DFT results

| formula | symmetry | system | expt. | theory | remark | net spin moment [μB per atom] |
|---|---|---|---|---|---|---|
| CFeGaMo | P-3m1, no. 164 | - | - | r²SCAN | - | 0.3 |
| Co<sub>5</sub>Ti<sub>3</sub> | Cmmm, no. 65 | [001] axis strained uniaxially by +1% | - | GGA-PBEsol | - | 0.1 |
| Co<sub>2</sub>Ta | Fd-3m, no. 227 | - | - | r²SCAN | - | 1.0 |
| Co<sub>7</sub>CuNi<sub>2</sub> | P3m1, no. 156 | [0001] axis strained uniaxially by -2.4% | - | r²SCAN | - | 1.4 |
| MnPd<sub>8</sub> | I4/mmm, no. 139 | AFM, alternating (110) planes | - | GGA-PBEsol | - | 0.0 |
| Al<sub>2</sub>Co<sub>3</sub> | P4/mmm, no. 123 | - | - | LDA | - | 0.4 |
| zircon-type gadolinium vanadate | - | [110] axis strained uniaxially by +1.5% | - | GGA-PBEsol | - | 1.2 |
| AlCo<sub>3</sub>CuTi | Amm2, no. 38 | - | - | GGA-PBEsol | - | 0.2 |
| MoW3Co8 | P-4m2 | - | - | r²SCAN | - | 1.3 |
| Au<sub>2</sub>FeIn | Pmmm, no. 47 | ε = +3% along [100], all other strain components zero | - | HSE06 | - | 0.0 |
| Co<sub>7</sub>Ti | Fm-3m, no. 225 | -2.25% equibiaxial strain in (001) | - | LDA | - | 0.9 |
| Mn2OsSi | F-43m | - | - | WC | - | 0.5 |
| molybdenum tribromide | Pm-3m, no. 221 | - | - | r²SCAN+SOC | not the ground state; doubtful: the run may have ended in a false, metastable or unconverged electronic or spin state | 0.0 |
| FeO<sub>6</sub>RuSr<sub>2</sub> | C2/m, no. 12 | ε = +1% along [100], all other strain components zero | - | r²SCAN | doubtful: two programs disagree under PBEsol | 0.8 |
| Mn<sub>2</sub>NiSn | P4/mmm, no. 123 | - | Mn2NiSn (alloy, Fm-3m): saturation moment per atom = 0.7 μB (3 K, SQUID M(H) extrapolated from 7 T to zero field) | LAK | - | 2.0 |
| BaF<sub>6</sub>Mn<sub>2</sub> | P-31m, no. 162 | - | - | GGA-PBEsol | - | 1.1 |
| SrMnIrAs2 | F222 | - | - | r²SCAN | - | 0.0 |
| B<sub>3</sub>CCo<sub>2</sub>Gd<sub>2</sub> | P1, no. 1 | at 6 GPa | - | r²SCAN | - | 1.8 |
| C<sub>4</sub>H<sub>12</sub>Br<sub>4</sub>FeAs | F-43m, no. 216 | at 2 GPa | - | HSE06+D3 | - | 0.2 |
| MnN<sub>2</sub>Se<sub>2</sub> | P-3m1, no. 164 | - | - | LDA | - | 0.6 |
| S<sub>5</sub>SnTeV<sub>2</sub> | P3m1, no. 156 | +1.5% equibiaxial strain in (0001) | - | rev-vdW-DF2 | - | 0.1 |
| O<sub>8</sub>VW<sub>3</sub> | Immm, no. 71 | - | - | LDA | - | 0.1 |
| Al<sub>10</sub>TiW | P312, no. 149 | +0.5% equibiaxial strain in (0001) | - | SCAN+rVV10 | doubtful | 0.1 |
| Au<sub>2</sub>CCoMg | P4/mmm, no. 123 | using the MgRh<sub>2</sub>CoC cell parameters | - | MS2 | - | 0.3 |